DFT results

r2SCAN run on O₁₄P₄TiV (P1) (remark: doubtful) finished: electron effective mass = 3.73 electron masses
r²SCAN+rVV10 run on BaCd₂P₂ (P3̄m1) finished: theoretical widest gap near the Fermi level = 1.140 eV, theoretical gap between filled and empty levels = 1.140 eV; vs measured: band gap = 1.46 eV (powder, photoluminescence)
PBE+D3(BJ) run on ordered W₀.₅Mo₀.₅STe (Pm) finished: volume = 21.2 Å³ per atom
PBE run on Ge₂SeSnTe₂ (112̄0) surface (P3m1), d_slab = 8.5 Å finished: mean distance to the nearest neighbour = 2.740 Å, distance between the film's outermost nuclei = 6.593 Å, shortest distance between two atoms = 2.634 Å
PBE run on HfZr (P-6m2), neutral Hf vacancy, 36-atom cell, Zr-rich (remark: doubtful: it includes the strain energy of another functional's geometry) finished: formation energy = 2.00 eV
r2SCAN run on vanadium dioxide(B) (C2/m), (001) slab, d_slab = 18.5 Å (remark: doubtful: it includes the strain energy of another functional's geometry) finished: surface energy = 0.61 J/m²
PBEsol run on ordered W₀.₇₅Mo₀.₂₅ (R3̄m) finished: density of states within about 0.2 eV of the Fermi level = 0.498 states/eV per atom, mean Fermi velocity = 7.559 10⁵ m/s
PBE run on Ge₃IrLa (100) surface (I4mm), d_slab = 6.7 Å finished: theoretical band gap = 0.00 eV; vs measured: bulk Ge3IrLa (I4mm): band gap = 0 eV (a metal, no gap)